Calculated properties

Calculations on OsC3O3Cl2 (#144) with PBE0 yield a volume of 26 Å³/atom.

Calculations on AgInHfS4 (P4122) with r²SCAN+rVV10 yield a volume of 22 Å³/atom.

Calculations on K19BaO(CN2)8F3 (C2) with r²SCAN+rVV10 yield a volume of 18 Å³/atom.

With DFT-r2SCAN, we obtain for Pr5Si4 (P6/mmm) a volume of 26 Å³/atom. When Pr5Si4 (P41212) is measured, the volume is 25.97 Å³/atom (diffraction).

Calculations on W3Mo (Fm-3m) with DFT-r2SCAN yield a volume of 16 Å³/atom.

With r²SCAN+rVV10, we obtain for InOF (indium oxyfluoride) (#57) a volume of 12 Å³/atom. In experiments on InOF (Fddd), the volume is 12.48 Å³/atom (diffraction).

With DFT-r2SCAN, we obtain for Ag2FeO4 (#227) a volume of 13 Å³/atom.

Calculations on Sc3GeS2 (I4/mmm) with DFT-r2SCAN yield a volume of 19 Å³/atom.

With DFT-HSE06, we obtain for Y2Cu2O5 (#62) a volume of 14 Å³/atom. Experimentally, it has a volume of 13.77 Å³/atom (diffraction).

Calculations on GdFe15InSi15O48 (#1) with r²SCAN+U yield a volume of 11 Å³/atom.

Calculations on CsAgHfSe3 (P21/m) with r²SCAN+rVV10 yield a volume of 28 Å³/atom.

Calculations on BeAl2SiP4 (I-42m) with DFT-r2SCAN yield a volume of 19 Å³/atom.

Calculations on Ti15TeO32 (#8) with r²SCANh yield a volume of 11 Å³/atom.

Calculations on IrS2 (iridium disulfide) (#62) with r²SCAN+rVV10 yield a volume of 18 Å³/atom.

With r²SCANh, we obtain for TiZn16Sn7Si8As32 (#81) a volume of 23 Å³/atom.

With DFT-PBEsol, we obtain for MgPt2Sn3 (#122) a volume of 21 Å³/atom.